Simulation summary

- Pr2Sn2O7 (Fd-3m): hybrid DFT (HSE06) (remark: 4f levels left out) calculated energy band gap 4.5 eV
- Bi₁₆Gd₁₅LuO₄₈ (R3, no. 146): DFT (r2SCAN) (remark: the magnetic order is undecided) largest local moment 6.85 μB, μ0M 0.06 T, energy by which FM order is favored over the best competing order -3 meV per magnetic atom
- BaMo₃Te₃ (P6₃/m, no. 176): DFT (r2SCAN) shear modulus 30 GPa, Young's modulus E 75 GPa
- Ge₂HgSb₄Zn (I-4, no. 82): r2SCAN+rVV10 heat of formation 0.0 eV atom⁻¹
- pyrophanite (MnO₃Ti): r2SCAN+U bulk modulus K 176 GPa [experiment: bulk modulus = 170 GPa]
- La5In2Bi2 (Cmce): DFT (r2SCAN) net magnetization 0.1 μB per atom
- alpha-MnAs (P63/mmc), (20-21) surface: DFT (r2SCAN) surface formation energy 1.2 J/m²
- BiIn₈Sc₇Se₁₆ (C2/m, no. 12): HSEsol heat of formation -1.2 eV atom⁻¹
- Cu₂HgS₃SiTe (Cm, no. 8), Oᵢ: r2SCAN, against HSE06's band edges acceptor transition level relative to the valence band maximum 1.20 eV, distance of the deepest charge transition level from the closer band edge 0.01 eV
- spinel In₂O₄Zn: DFT-PBEsol heat of formation -1.6 eV atom⁻¹
- pyrochlore O₇Ti₂Y₂: SCAN ρ_calc 5.00 g/cm3 [experiment: density = 5.03 g/cm³ (pyrochlore, directly measured density)]
- ZrZn2Ga (P4/mmm), (111) surface: DFT (r2SCAN) (remark: on (111), next to Zr) ΔE‡_diss(H₂O*, r²SCAN) 0.50 eV, ETS(H₂O dissociation, r²SCAN) -0.231 eV